Computed values

Q: What does PET-MAD-S 1.6 (machine-learned potential) give for tantalum molybdenum gallium carbide (Ta3MoGa2C2) [P3m1, no. 156]?
A: The atomic volume is 13.9 Å³ per atom.

Task: estimate the PET-OMAD-S (machine-learned potential) result for MgZnS2 [I-42d].
Answer: atomic volume 20.8 Å³ per atom

Q: What does HSE give for Hg2CdS2Se [Cmc2_1, no. 36]?
A: The atomic volume is 26.9 Å³ per atom.

Task: estimate the GGA-PBEsol result for vanadium tungsten molybdenum germanide (VWMoGe6) [Fmm2, no. 42].
Answer: atomic volume 14.7 Å³ per atom

Task: estimate the PET-MAD-S 1.6 (machine-learned potential) result for Hg4Po3Te [Pm-3m, no. 221].
Answer: atomic volume 29.9 Å³ per atom

Task: estimate the HSE result for manganese cobalt telluride (Mn3Co2Te6) [R-3, no. 148] (remark: doubtful).
Answer: atomic volume 23.5 Å³ per atom

Q: What does LDA give for intermetallic Au5CuSn6 [P-31m, no. 162]?
A: The atomic volume is 21.5 Å³ per atom.

Task: estimate the GGA-PBEsol result for Al2CoMnAg4S8 [C2, no. 5].
Answer: atomic volume 20.2 Å³ per atom

Task: estimate the r²SCAN result for Zn4SSe2Te [R3m, no. 160].
Answer: atomic volume 23.3 Å³ per atom

Task: estimate the GGA-PBEsol result for TaSi2C3 [P3m1, no. 156].
Answer: atomic volume 10.8 Å³ per atom

Q: What does r²SCAN give for Mg6Sb2N [Fm-3m, no. 225]?
A: The atomic volume is 19.3 Å³ per atom.

Q: What does GGA-PBEsol give for Mn2Sc2SiGe [Pmn2_1, no. 31] (remark: not the ground state)?
A: The atomic volume is 15.2 Å³ per atom.

Q: What does GGA-PBEsol give for radium oxide (RaO) [P6_3/mmc, no. 194]?
A: The atomic volume is 21.9 Å³ per atom.

Task: estimate the BEEF-vdW result for manganese iridium silicide (MnIrSi2) [C2/m, no. 12].
Answer: atomic volume 12.2 Å³ per atom

Q: What does PET-OMAD-S (machine-learned potential) give for Nb3WMo2 [Imma]?
A: The atomic volume is 16.4 Å³ per atom.

Q: What does GGA-PBEsol give for HfTi3Zr8N4 [C2/m]?
A: The atomic volume is 16.7 Å³ per atom.

When WO2 (P21/c) is measured, the volume is 11.09 Å³/atom (diffraction).
Task: estimate the r²SCAN result for tungsten oxide (WO2) [Pbcn, no. 60].
Answer: atomic volume 11.0 Å³ per atom

Q: What does GGA-PBEsol give for Ag8Cu [P-1]?
A: The atomic volume is 16.1 Å³ per atom.

Q: What does MACE-MPA-0 (machine-learned potential) give for intermetallic TaVCo [P4/nbm, no. 125]?
A: The atomic volume is 14.1 Å³ per atom.

Q: What does r2SCAN+rVV10 give for B4PN3 [Imm2]?
A: The atomic volume is 10.8 Å³ per atom.

Q: What does r2SCAN+SOC give for intermetallic MoPt [P4/mmm, no. 123]?
A: The atomic volume is 15.1 Å³ per atom.

Q: What does r²SCAN give for intermetallic Ta3CuPd [Fmm2, no. 42]?
A: The atomic volume is 16.2 Å³ per atom.

Q: What does MACE-MPA-0 (machine-learned potential) give for BaCo2Ga5 [Immm]?
A: The atomic volume is 18.9 Å³ per atom.

Q: What does GGA-PBEsol give for europium copper germanide (EuCu2Ge2) [Fmmm, no. 69]?
A: The atomic volume is 17.1 Å³ per atom.

Task: estimate the GGA-PBEsol result for intermetallic TaAg3 [P4/mmm, no. 123].
Answer: atomic volume 17.1 Å³ per atom

Q: What does GGA-PBEsol give for CrLaOSe2 [C2/m, no. 12]?
A: The atomic volume is 18.4 Å³ per atom.

In experiments on YAsO4 (I41/amd), the volume is 12.40 Å³/atom (diffraction).
Q: What does r2SCANh give for scheelite-type YAsO4 [I4_1/a, no. 88]?
A: The atomic volume is 11.6 Å³ per atom.

Q: What does GGA-PBEsol give for strontium tin sulfide (SrSnS3) [R-3, no. 148]?
A: The atomic volume is 25.4 Å³ per atom.

Task: estimate the r2SCAN+SOC result for intermetallic VAu [P2_1/m, no. 11].
Answer: atomic volume 15.4 Å³ per atom

Task: estimate the PET-OMat-S (machine-learned potential) result for cadmium mercury zinc telluride (CdHg3ZnTe5) [R3m, no. 160].
Answer: atomic volume 35.3 Å³ per atom

Task: estimate the MACE-MPA-0 (machine-learned potential) result for manganese zinc carbide (Mn2ZnC) [R3m, no. 160].
Answer: atomic volume 11.0 Å³ per atom

Q: What does r²SCAN give for Co4Ca4BC3 [I4mm, no. 107]?
A: The atomic volume is 15.8 Å³ per atom.